Crystal & Space group & System & Theory & Result & experiment \\
\hline
Al4CO4 & Cmc21 & +1.5% uniaxial strain along [001], other dimensions held & DFT-r2SCAN & calculated min. direct gap 4.399 eV & - \\
GaAl$_5$P$_5$As & P3m1, no. 156 & (0001) biaxial strain, ε = -2.4% & DFT (LDA) & calculated min. direct gap 2.004 eV & - \\
rock-salt beryllium oxide & - & - & DFT-PBEsol & calculated min. direct gap 8.627 eV & BeO (wurtzite, P63mc): band gap 10.6 eV \\
SnSeO$_5$ & C2/c, no. 15 & under 1.5 GPa & DFT-HSE06 & calculated min. direct gap 3.736 eV; median ħω of optical transitions 10.98 eV & - \\